{"compound": "2H-WS2", "space_group": "P63/mmc", "system": "shear strain of +1.2% between the [11-20] and [1-100] directions", "method": "rVV10", "mh* (harmonic average over directions) [m_0]": 0.677, "E_strained − E_unstrained [meV/atom]": 0.725, "tangential stress [GPa]": 1.040, "experiment": "WS2 (single-layer 2H, P63/mmc): hole mass 0.45 m_e (monolayer, doped, 85 K, ARPES)"}
{"compound": "lanthanum indium gallium nitride (La4InGaN2)", "space_group": "P-6m2", "method": "HSE", "computed energy band gap [eV]": 0.00}